With SevenNet-l3i5 (machine-learned potential), we obtain for ScGa$_{3}$N$_{3}$As (space group P3m1, no. 156) (remark: without LO-TO splitting) a highest Γ-point phonon frequency of 522 cm^-1.
Calculations on Ti2MoNi (space group P4/mmm) with EAM (force field) (remark: without LO-TO splitting) yield a highest Γ-point phonon frequency of 256 cm^-1.
With HSE06, we obtain for LaScGa$_{2}$ (space group P4/mmm, no. 123) (-1% uniaxial strain along [001]) (remark: without LO-TO splitting) a highest Γ-point phonon frequency of 206 cm^-1.
Calculations on hexagonal-diamond germanium (space group P6$_{3}$/mmc, no. 194) (+2.4% biaxial strain in the (11-20) plane) with SevenNet-l3i5 (machine-learned potential) (remark: without LO-TO splitting) yield a highest Γ-point phonon frequency of 218 cm^-1. As measured, unstrained Ge (4-layer polytype, P63/mmc) has a highest zone-centre phonon of 299 cm⁻¹ (powder, Raman).
With PBEsol, we obtain for Mn$_{2}$SnSe$_{4}$ (space group Cmmm, no. 65) (on the lattice of Mn2SnS4) (remark: without LO-TO splitting) a highest Γ-point phonon frequency of 238 cm^-1.
Calculations on Y$_{2}$S$_{2}$Se (space group Immm, no. 71) with LDA (remark: without LO-TO splitting) yield a highest Γ-point phonon frequency of 314 cm^-1.
With HSE06, we obtain for Tl$_{3}$InP$_{2}$As$_{2}$ (space group C2, no. 5) (remark: without LO-TO splitting) a highest Γ-point phonon frequency of 311 cm^-1.
With vdW-DF-cx, we obtain for Ir$_{3}$Li (space group P4/mmm, no. 123) (remark: without LO-TO splitting) a highest Γ-point phonon frequency of 474 cm^-1.
Calculations on Ti$_{3}$Nb$_{2}$Zn (space group Cmmm, no. 65) with PBEsol (remark: without LO-TO splitting) yield a highest Γ-point phonon frequency of 244 cm^-1.
Calculations on AlTlBi2 (space group I-42d) with LDA (remark: without LO-TO splitting) yield a highest Γ-point phonon frequency of 283 cm^-1.
With PBEsol, we obtain for KYSe$_{2}$ (space group P-3m1, no. 164) (remark: without LO-TO splitting) a highest Γ-point phonon frequency of 219 cm^-1.
Calculations on CaTlSeBr (space group R3m, no. 160) with rVV10 (remark: without LO-TO splitting) yield a highest Γ-point phonon frequency of 207 cm^-1.
With HSE06, we obtain for ordered CsBa$_{0.25}$Sr$_{0.75}$Bi (space group I-42m, no. 121) (+0.8% biaxial strain in the (001) plane) (remark: without LO-TO splitting) a highest Γ-point phonon frequency of 131 cm^-1.
Calculations on PdCu (space group P4/mmm, no. 123) (on the lattice of AuCu) with PET-OMAD-S (machine-learned potential) (remark: without LO-TO splitting) yield a highest Γ-point phonon frequency of 192 cm^-1.
Calculations on Ag2HgSiSe3Te (space group Cm) with PET-OMat-S (machine-learned potential) (remark: without LO-TO splitting) yield a highest Γ-point phonon frequency of 373 cm^-1.
Calculations on ordered InAs$_{0.4}$Sb$_{0.6}$ (space group Imm2, no. 44) (-4.5% biaxial strain in the (001) plane, other dimensions held) with r²SCAN (remark: without LO-TO splitting) yield a highest Γ-point phonon frequency of 238 cm^-1.